Simulation summary

Calculations on VFeP₂S₆ (C2) (+2% (001) biaxial strain, out-of-plane dimension fixed) with DFT-HSE06 yield a net moment of 0.10 μB/atom. Calculations on BaCuRuAs₂ (I4̄m2) (uniaxially strained by +3% along [001]) with DFT-r2SCAN yield a volume of 21.6 Å³/atom. With DFT-PBEsol, we obtain for ScGa₃Al₂P₆ (P3m1) (remark: doubtful: the cell is unstable against strain in DFT) an elastic constant C11 of 136.4 GPa, an elastic constant C12 of 53.63 GPa, an elastic constant C13 of 45.80 GPa, an elastic constant C33 of 164.4 GPa and an elastic constant C44 of -36.51 GPa. Calculations on RuCo₃Ge₂Si₂ (Cm) (biaxial ε_∥ = -2%, (001) plane) with DFT-PBEsol yield a longest distance from Ge to its first shell of neighbours of 2.889 Å and a strain normal to the (001) plane of 1.711 %. With MACE-MPA-0 (machine-learned potential), we obtain for Hf₅GaSn₃ (P6₃/mcm) (uniaxially strained by -0.5% along [11̄00]) an energy relative to the unstrained cell of 0.326 meV/atom and a uniaxial stress, positive in tension of -1.014 GPa. Calculations on InGa6P2Sb5 (R3m) with MACE-MPA-0 (machine-learned potential) yield an energy of formation of -0.16 eV/atom. With DFT-PBEsol, we obtain for MnTaNbO₆ (P4₂nm) a mean electron mass of 1.43 m_e. With DFT-r2SCAN, we obtain for RbCdF₃ (Pm3̄m) (biaxial ε_∥ = -2.25%, (110) plane) (remark: doubtful) a hole mass (harmonic mean over directions) of 0.992 m_e. With DFT-PBE, we obtain for CsCuI₃ (P6₃/mmc) a density of states within about 0.2 eV of the Fermi level of 0.912 states/eV per atom. Calculations on Ga5YN6 (Cm) with HSE06@PBE yield a calculated band gap of 2.83 eV. Calculations on HfTiSi4 (Amm2) (+1.5% uniaxial strain along [100], other dimensions held) with DFT-PBE yield a mean distance to the nearest neighbour of 2.556 Å, a shortest distance from Si to its first shell of neighbours of 2.424 Å and a longest distance from Si to its first shell of neighbours of 2.804 Å. With DFT-PBE, we obtain for ordered Ge₀.₂Si₀.₈C (I4̄m2) (biaxial ε_∥ = +0.8%, (001) plane) a calculated band gap of 1.40 eV. Calculations on ordered Sn₀.₅Ge₀.₅ (R3̄m) with rev-vdW-DF2 yield a density of states within about 0.2 eV of the Fermi level of 0.198 states/eV per atom and a mean Fermi velocity of 5.192 10⁵ m/s. With SevenNet-l3i5+D3(BJ) (machine-learned potential), we obtain for SrCaSn₂O₆ (P4/mmm) (remark: without LO-TO splitting) a top optical phonon of 787 cm-1. Calculations on BaPI (Cc) (+2.4% (100) biaxial strain, out-of-plane dimension fixed) with DFT-PBEsol yield an energy relative to the unstrained cell of 6.731 meV/atom and a mean in-plane stress, positive in tension of 1.246 GPa. Calculations on LiFeSiO4 (Pnma) with PBE+U yield a largest spin moment on one atom of 4.330 μB. With DFT-PBE, we obtain for alpha-CaAlF₅ (C2/c) a lattice constant a of 8.819 Å, a lattice constant b of 6.409 Å, a lattice constant c of 7.441 Å, a density of 2.824 g/cm³, a mean distance to the nearest neighbour of 1.876 Å and a β of the conventional cell of 115.0 °. As measured, it has a = 8.712, b = 6.317, c = 7.349 Å (room-temperature structure refinement, on the paper's own axes). Calculations on W3HfS8 (P-6m2) with GFN1-xTB (tight binding) yield a shear modulus (Hill average) of 28.33 GPa, a Young's modulus (Hill average) of 73.08 GPa, an elastic constant C11 of 165.5 GPa, an elastic constant C12 of 51.80 GPa and an elastic constant C13 of 15.20 GPa. With GLLB-SC, we obtain for ordered ZnS₀.₅Se₀.₅ (P3m1) (+3% (112̄0) biaxial strain, out-of-plane dimension fixed) a calculated smallest direct gap of 2.100 eV. With DFT-PBEsol, we obtain for TbCoAgB₂ (I4̄m2) a net moment of 1.23 μB/atom. With SevenNet-l3i5 (machine-learned potential), we obtain for ordered Ge₁.₅Sn₁.₅N₄ (R3̄m) (+2% (112̄0) biaxial strain, out-of-plane dimension fixed) an energy relative to the unstrained cell of 12.61 meV/atom and a mean in-plane stress, positive in tension of 7.973 GPa. With DFT-PBE, we obtain for AuCdSn₂ (P6̄m2) (ordered, space group P6̄m2, 50% unlike pairs) a lattice constant a of 4.542 Å, a lattice constant c of 11.60 Å, a density of 8.761 g/cm³ and a mean distance to the nearest neighbour of 2.900 Å. Calculations on Zn₃As₂O₈ (C2/c) with DFT-PBEsol yield a hole mass (harmonic mean over directions) of 5.001 m_e. Calculations on Ge₂SbInSe₅ (P3m1) with rVV10 yield a volume of 25.7 Å³/atom. With EAM (force field), we obtain for Ti₃Mo₃Co₇ (R3m) a volume of 13.8 Å³/atom. With DFT-PBEsol, we obtain for ordered Sn₀.₅Ge₀.₅O₂ (P2/c) (-3.6% (100) biaxial strain, out-of-plane dimension fixed) a calculated band gap of 2.40 eV. Calculations on ordered AlP₀.₅As₀.₅ (P4̄m2) (ordered, space group P4̄m2, 22% unlike pairs) with PET-OMAD-S (machine-learned potential) yield an energy of formation of -0.50 eV/atom. With HSE06@PBE, we obtain for A-La₂O₃ (uniaxially strained by -1.5% along [11̄00]) a calculated smallest direct gap of 5.793 eV. As measured, La2O3 (C-form, Ia-3) has an optical gap of 5.6 eV (film, onset of strong absorption, UV absorption edge). With MACE-MPA-0 (machine-learned potential), we obtain for CsAgO (I4/mmm) (started as I4/mmm) an energy of formation of -0.87 eV/atom. Calculations on KVS₂ (R3m) with SevenNet-0 (machine-learned potential) yield a shear modulus (Hill average) of 22.36 GPa, a Young's modulus (Hill average) of 58.51 GPa, an elastic constant C11 of 73.32 GPa, an elastic constant C12 of 39.86 GPa, an elastic constant C13 of 32.18 GPa and an elastic constant C33 of 106.8 GPa. Calculations on In6Te7 (P21/m) with PBEsol0 (remark: doubtful: the step to a band edge, which was taken from another method's bands, may not hold here) yield a calculated band gap of 0.70 eV. With LAK, we obtain for ordered Sc₀.₅Al₀.₅N (P3m1) (uniaxially strained by +0.75% along [0001]) a calculated band gap of 3.74 eV.